## Rb2Ca2Be3F12 [P213]
HSE06 hybrid DFT results
computed least direct gap: 9.17 eV

## K3Se5 [#1], (011)-oriented surface
r2SCAN meta-GGA results
remark: perhaps lowered by a distortion
surface energy: 0.18 J/m²

## GaAuMg [#189]
r2SCAN+rVV10 results
volume: 17.4 Å³ per atom
observed: volume 17.62 Å³/atom (296 K, diffraction)

## MgLi2Br4 [#65], (110)-oriented surface
r2SCAN+rVV10 results
surface energy: 0.27 J/m²

## Rh3Ca2Si5 [#15]
r2SCAN meta-GGA results
phonon-limited resistivity at 300 K along the best direction in r2SCAN: 75.15 μΩ cm

## SrLi2SiO4 [#152]
strained cells' stresses (r2SCAN) results
longitudinal modulus, as AMSET was given it: 180 GPa

## Ag2SiP2 [#122]
HSE06 hybrid DFT results
computed band gap: 0.74 eV

## double perovskite Ba2MnWO6 [Fm-3m]
Boltzmann equation in r2SCAN+U results
remark: without scattering by spins
ratio of the best direction's lattice thermal conductivity to the worst's at 300 K by the Boltzmann equation in r2SCAN+U: 1.00
lattice thermal conductivity in its worst direction at 300 K by the Boltzmann equation in r2SCAN+U: 4.31 W/(m K)
mean lattice thermal conductivity in r2SCAN+U at 300 K: 4.31 W/(m K)

## V3CaO8 [#11], temperature: 300, grain: 50
Boltzmann equation in PET-OMat, on a structure that the potential relaxed and DFT didn't results
mean width of the phonons, as a share of their frequency, at 300 K by the Boltzmann equation in a learned potential: 4.09 %
share of the lattice thermal conductivity that is tunnelling between modes at 300 K by the Boltzmann equation in a learned potential: 21.87 %
share of the heat-carrying phonons' scattering that is by four-phonon collisions at 300 K by the Boltzmann equation in a learned potential: 10.9 %
free path beyond which half of the heat is carried at 300 K by the Boltzmann equation in a learned potential: 5.8 nm

## Ir2YP [#141]
GGA-PBEsol results
density: 12.34 g/cm³
energy above competing phases: -6 meV/atom
states at Fermi level: 0.45 per eV per atom

## LN-type TiZnO3
r2SCAN meta-GGA results
bulk modulus: 195 GPa

## Sn2ThO6 [#12]
HSE06 hybrid DFT results
computed band gap: 4.56 eV

## Hf3Sc3N5 [#12]
r2SCAN meta-GGA results
volume: 12.6 Å³ per atom

## Sn3Pb3Zr10 [#189]
r2SCAN meta-GGA results
bulk modulus: 108 GPa

## CdZnTeS [R3m], (11-20) surface
r2SCAN meta-GGA results
ionization energy: 5.12 eV

## CdAg2SiSeS3 [#8]
HSE06 hybrid DFT results
computed least direct gap: 2.00 eV

## ZnAg2SiTe4 [#82]
r2SCAN meta-GGA results
formation energy: -0.22 eV per atom

## Bi2BaKO6 [#121]
r2SCAN meta-GGA results
volume: 15.6 Å³ per atom

## Ga2Si2O7 [#14]
HSE06 hybrid DFT results
formation energy: -2.45 eV per atom

## Tl2Mn3F8 [C2/m]
r2SCAN+U results
density: 5.24 g/cm³
energy above competing phases: 56 meV/atom

## CuErO2 [#166]
HSE06 hybrid DFT results
formation energy: -2.56 eV per atom

## In2BiTe [R-3m]
r2SCAN+rVV10 results
ratio of the second-greatest to the greatest of the three principal plasma energies: 0.98
share of sunlight that a flat surface absorbs: 36 %
transmittance of daylight through a film 10 nm thick: 14 %
plasmonic quality −ε1/ε2 at 633 nm: 0.03
reflectance at 633 nm: 64 %
contrast of the reflectance between polarisations at 633 nm: 2 points

## C49 TiGe2
r2SCAN, from the Fermi surface results
mean plasma frequency: 2.99 eV

## LaGeSbO6 [#149]
r2SCAN meta-GGA results
electronic permittivity by r2SCAN: 3.69

## Ir3Mo [#194]
r2SCAN meta-GGA results
root-mean-square Fermi velocity: 5.51 10⁵ m/s
plasma frequency along a: 5.50 eV
plasma frequency along b: 5.50 eV
plasma frequency along c: 5.82 eV

## Al2Ba3Ge3 [#63]
r2SCAN+rVV10 results
volume: 28.4 Å³ per atom

## Sr2ScGaO5 [Ima2]
r2SCAN+rVV10 results
bulk modulus: 126 GPa

## MgHgZn2S4 [I-4], (001) surface
r2SCAN meta-GGA results
surface energy: 0.51 J/m²

## pyrochlore Mn2Y2O7, (211)-oriented surface
r2SCAN meta-GGA results
ionization energy: 5.20 eV

## SnNi4 [#74], (100)-oriented surface
r2SCAN meta-GGA results
surface energy: 1.79 J/m²

## PaTlO3 [#221], (210)-oriented surface
GGA-PBEsol results
surface energy: 0.92 J/m²

## Ta15Ba2O32 [#148]
r2SCAN meta-GGA results
mean ε2 of the transitions between bands from 800 to 2500 nm: 1.6
mean absorption of a small sphere in water from 700 to 1350 nm: 1.62 μm² per μm³
mean absorption of a small sphere in water from 400 to 700 nm: 9.3 μm² per μm³